Calculated properties

Crystal; Symmetry; Case; Method; Volume per atom [Å3/atom]; experiment
MoWSi₄; P4/mmm; -; DFT (PBE); 14; -
alpha-Tl; -; -; PET-OMAD-S (machine-learned potential); 29; volume 28.04 Å³/atom (5 K, diffraction)
B20 AlPd; -; -; DFT (PBEsol); 14; -
ZnMgSe₂; R3̄m; +2% biaxial strain in the (0001) plane; DFT (PBE); 21; -
B1 CdO; -; at 2 GPa; DFT (PBEsol); 13; CdO (Fm-3m) at ambient pressure: volume 12.94 Å³/atom (diffraction)
half-Heusler SnNiHf; -; at 8 GPa; PW91; 18; SnNiHf (F-43m) at ambient pressure: volume 18.77 Å³/atom (diffraction)
W₃Ti; Cmmm; -; PET-OMat-S (machine-learned potential); 16; -
ScNi; Pm-3m; at 12 GPa; DFT-LDA; 14; ScNi (Pm-3m) at ambient pressure: volume 15.94 Å³/atom (diffraction)
beta-Sn; I4₁/amd; +4.5% biaxial strain in the (001) plane; DFT (PBE); 30; unstrained Sn (I41/amd): volume 27.06 Å³/atom (298 K, diffraction)
Al₅Ni; P4/mmm; -; EAM (force field); 16; -
L12 Pd₃Ti; -; -; rev-vdW-DF2; 15; volume 13.94 Å³/atom (diffraction)
rock-salt SrS; Fm3̄m; +0.5% uniaxial strain along [001]; optB86b-vdW; 27; unstrained SrS (Fm-3m): volume 27.26 Å³/atom (diffraction)
rock-salt LuS; Fm3̄m; +0.75% biaxial strain in the (001) plane; WC; 19; unstrained LuS (Fm-3m): volume 19.21 Å³/atom (diffraction)
GaB₂N₂P; I4̄m2; +3.6% biaxial strain in the (001) plane; r2SCAN meta-GGA; 10; -
GaPdLi₂; F4̄3m; -; PET-OMAD-S (machine-learned potential); 14; -
Cu₃Ni; Pmmm; -; r2SCAN meta-GGA; 11; -
B2 RuAl; Pm-3m; -; DFT (PBE); 14; volume 13.39 Å³/atom (diffraction)
B1 KI; -; -; r²SCAN+D4; 44; volume 44.09 Å³/atom (diffraction)
InN; -; -; DFT (PBEsol); 16; volume 15.39 Å³/atom (diffraction)
PdHf₂; I4/mmm; +1% biaxial strain in the (001) plane; DFT (PBE); 20; unstrained PdHf2 (I4/mmm): volume 19.48 Å³/atom (diffraction)
YKS₂; R3̄m; -0.75% biaxial strain in the (0001) plane; PW91; 26; unstrained YKS2 (R-3m): volume 25.54 Å³/atom (293 K, diffraction)
B2 MgLa; Pm-3m; +1% uniaxial strain along [001]; r2SCAN meta-GGA; 32; unstrained MgLa (Pm-3m): volume 31.05 Å³/atom (diffraction)
Ta₃Nb; P4/mmm; -; vdW-DF2; 19; -
MgGeN2; R3m; -; DFT (PBEsol); 12; -
AgAl3; I4/mmm; -; DFT (PBE); 17; -
Ir; -; -; DFT (PBEsol); 14; volume 14.15 Å³/atom (diffraction)
LiGaO2; I41/amd; -; PET-OMat-S (machine-learned potential); 9; LiGaO2 (Pna21): volume 10.75 Å³/atom (diffraction)
HgSr₂N₂; I4/mmm; -; DFT (PBEsol); 20; -
AgLiGe; P6₃/mmc; -; PBE+D3(BJ); 16; -
rutile SnO₂; -; -1.6% biaxial strain in the (001) plane; DFT-LDA; 11; unstrained SnO2 (P42/mnm): volume 11.97 Å³/atom (diffraction)
HfZrCN; P4/mmm; -; AM05; 12; -
YP6; Pm-3m; -; r2SCAN meta-GGA; 26; -